Within GGA-PBE, MgZnSSe (space group P3m1, no. 156) is found to have a lattice constant a of 4.033 Å, a lattice constant c of 6.640 Å, a density of 3.563 g/cm³, a mean distance to the nearest neighbour of 2.454 Å, a shortest distance from S to its first shell of neighbours of 2.434 Å and a longest distance from S to its first shell of neighbours of 2.469 Å. Within GGA-PBEsol, the manganese zinc nitride Mn3ZnN (space group Pm-3m, no. 221) is found to have a lattice constant a of 3.727 Å, a density of 7.834 g/cm³, a mean distance to the nearest neighbour of 2.018 Å, a shortest distance from Zn to its first shell of neighbours of 2.635 Å and a longest distance from Zn to its first shell of neighbours of 2.635 Å. When it is measured, a = 3.902 Å (Mn4N type, 293 K). ordered Ge0.5Si0.5O2 (space group P-421m, no. 113) was studied in GGA-PBEsol, where its lattice constant a equals 4.319 Å, its lattice constant c equals 5.596 Å, its density equals 5.240 g/cm³, its mean distance to the nearest neighbour equals 1.801 Å, its shortest distance from Si to its first shell of neighbours equals 1.784 Å and its longest distance from Si to its first shell of neighbours equals 1.844 Å. Within PBE+U, the silver manganese indium fluoride Ag2MnInF7 (space group Imma, no. 74) is found to have a lattice constant a of 7.779 Å, a lattice constant b of 11.11 Å and a lattice constant c of 7.998 Å. When Ag2MnInF7 (Imma) is measured, a = 7.675, b = 10.856, c = 7.864 Å (on the paper's own axes).